Simulation summary

NbTaK2O6 (R3m) by GGA-PBE -> density 5.621 g/cm³, mean distance to the nearest neighbour 2.099 Å, lattice constant a 5.715 Å, lattice constant c 14.04 Å, mean distance from K to its 6 nearest neighbours 2.826 Å
MnP-type palladium monogermanide by GGA-PBEsol -> volume 15.8 Å³ per atom; vs measured: volume 15.75 Å³/atom (diffraction)
bismuth antimonide (P2/m), 1 + 1 superlattice by HSE06 hybrid DFT -> calculated band gap 0.00 eV
Bi2SeTe2, sheet by MS2 (remark: doubtful: it includes the strain energy of another functional's geometry) -> formation energy -0.22 eV per atom
Al4V2ScHfSb4 (C222), 1 + 1 superlattice by DFT-LDA -> volume 18.2 Å³ per atom
InTlMg2H6 (P4/mmm), 1 + 1 superlattice by DFT-LDA (remark: doubtful: it includes the strain energy of another functional's geometry) -> formation energy 0.12 eV per atom
MgNaAs (P4/nmm) by GGA-PBEsol -> electron effective mass 0.11 electron masses
Ga4Ba (I4/mmm) by PBE+D4 -> density of states within about 0.4 eV of the Fermi level 0.271 states/eV per atom